First-principles data

Calculations on a (111) surface slab of Al (aluminum) (thickness ~12 Å, Sb replacing the outermost Al atoms) with r2SCAN+D4 yield a calculated VBM–CBM gap of 0.0 eV.
Calculations on ordered Hf0.4Zr0.2Ti0.4N [Imm2, orthorhombic] with PBEsol yield a formation enthalpy of -1.9 eV per atom.
Calculations on MgAg [Pm-3m] with MACE-MPA-0 (machine-learned potential) yield a formation enthalpy of -0.3 eV per atom. When it is measured, the formation enthalpy is -37.6 kJ/mol (B2).
With PBEsol, we obtain for Si3GeSn2 [P3m1, trigonal] (remark: doubtful) a density of states within about 0.2 eV of the Fermi energy of 0.024 states/eV per atom.
Calculations on a neutral Zr-on-Ta antisite in ZrTaC2 [P4/mmm] (32-atom cell) with PW91 yield a density of states within about 0.4 eV of the Fermi energy of 0.254 states/eV per atom.
With HSEsol, we obtain for a neutral Cd-on-Mg antisite in MgCd3Zn2O6 [P3m1] (48-atom cell) a calculated width of the largest electronic gap close to E_F of 1.305 eV and a calculated HOMO-LUMO energy gap ΔE_HL of 1.305 eV.
Calculations on hexagonal cadmium sulfide with LDA yield a volume per atom of 24 A^3/atom. Experimentally, it has a volume of 25.12 Å³/atom (diffraction).
Calculations on the ordered Ta0.5Nb0.5As0.5P0.5 (010) surface [Imm2, orthorhombic] (film thickness 3.4 Å) with PBEsol yield an electron affinity of 4.8 eV.
Calculations on a two-dimensional crystal of In3TeSeS [Cm, monoclinic] (1-layer) with HSE06 yield a calculated minimum direct energy gap of 2.294 eV.
Calculations on the FeSi-type ruthenium monosilicide (001) surface (film thickness 9.5 Å) with PBE yield an average nearest-neighbor distance of 2.423 Å, a film thickness measured between the outermost atomic centers of 7.835 Å and a shortest interatomic contact of 2.399 Å.
With LDA, we obtain for the C40 molybdenum disilicide (0001) surface (film thickness 6.6 Å) an E_surf of 2.4 J/m^2.
With PBE, we obtain for rock-salt terbium nitride a formation enthalpy of -1.7 eV per atom. As measured, TbN (Fm-3m) has a formation enthalpy of -350 kJ/mol (powder, 298 K, oxide melt solution calorimetry).
With PBE, we obtain for a nitrogen substitutional on carbon in a sheet of YCBr (12.5% N substitution) (remark: doubtful) an E_vac − E_F of 4.5 eV.
With PBE+D3(BJ), we obtain for a sheet of beta-PbO [Pbcm] (1 layer) an electron affinity of 2.0 eV.
With PET-OMat-S (machine-learned potential), we obtain for Pt3PdBi8 [R-3, rhombohedral] a volume per atom of 27 A^3/atom.
Calculations on Heusler Co2MnSi [Fm-3m, cubic] with PBEsol yield a volume per atom of 11 A^3/atom. As measured, Co2MnSi (Fm-3m) has a volume of 11.09 Å³/atom (diffraction).
Calculations on a two-dimensional crystal of ordered InTe0.25Se0.5S0.25 [Cm, monoclinic] (1-layer) with PBE (remark: doubtful) yield an ionisation energy of 5.4 eV.
Calculations on a sheet of Hf3S5Se [R3] (2 layers) with PBEsol yield a conduction-band effective mass of 0.42 m0.
Calculations on the (110) surface of Mg2CdO3 [I4/mmm] (6.7 Å film) with PBE0@PBE yield a calculated VBM–CBM gap of 3.6 eV.
With PBE, we obtain for the MnP-type nickel monosilicide (001) surface [Pnma, orthorhombic] (film thickness 14.0 Å) a density of states within about 0.2 eV of the Fermi energy of 0.406 states/eV per atom.
Calculations on the ordered Mg0.5Cd0.5S (11-20) surface [P3m1, trigonal] (film thickness 12.2 Å) with r2SCAN yield an ionisation energy of 6.5 eV.
Calculations on RhCu2 [I4/mmm] with PBEsol yield a density of states within about 0.2 eV of the Fermi energy of 1.034 states/eV per atom and a Fermi velocity averaged over the Fermi surface of 3.276 10⁵ m/s.
Calculations on SnGeCSi5 [Cm, monoclinic] with LDA yield a volume per atom of 18 A^3/atom.
With LDA, we obtain for a neutral Si-on-Ni antisite in RuNiSi2 [P21] (32-atom cell, from the pure elements) a defect formation enthalpy ΔH_f of 2.9 eV.
With PBEsol, we obtain for the (110) face of GeSe2 (germanium diselenide) [Pa-3, cubic] (film thickness 7.2 Å) an average nearest-neighbor distance of 2.433 Å, a film thickness measured between the outermost atomic centers of 6.346 Å and a shortest interatomic contact of 2.329 Å.
Calculations on In2GaP3 [I-4m2, tetragonal] with WC yield a volume per atom of 24 A^3/atom.
With PBE+D3(BJ), we obtain for a sheet of 1T-SnSe2 [P-3m1] (2 layers) an energy of cleavage of 0.4 J/m^2.
With PBEsol, we obtain for a neutral vacancy on the nitrogen sublattice (next to 2 Ge and 1 Si) in ordered Ge1.5Si1.5N4 [R3, rhombohedral] (28-atom simulation cell) an average outward relaxation of the first-neighbor shell around the defect of -0.101 Å and a largest atomic shift in the host crystal of 0.282 Å.
With PBE0@PBE, we obtain for a germanium substitutional on tin in SnF2 (stannous fluoride) [P41212, tetragonal] (sublattice concentration 1/8) a calculated width of the largest electronic gap close to E_F of 4.961 eV and a calculated HOMO-LUMO energy gap ΔE_HL of 4.961 eV.
Calculations on a two-dimensional crystal of ordered Bi2Se0.5S2.5 [Pm, monoclinic] (N = 3 layers) with revPBE+D3(BJ) (remark: doubtful) yield an electron affinity of 5.0 eV.
Calculations on the (100) surface of orthorhombic Cu2GeSe3 [Imm2] (10.1 Å film) with PBE yield an electron affinity of 5.0 eV.
With PBEsol, we obtain for a neutral vacancy on the manganese sublattice in BaMn2As2 (barium manganese arsenide) [I4/mmm, tetragonal] (25-atom simulation cell) an average outward relaxation of the first-neighbor shell around the defect of -0.091 Å and a largest atomic shift in the host crystal of 0.113 Å.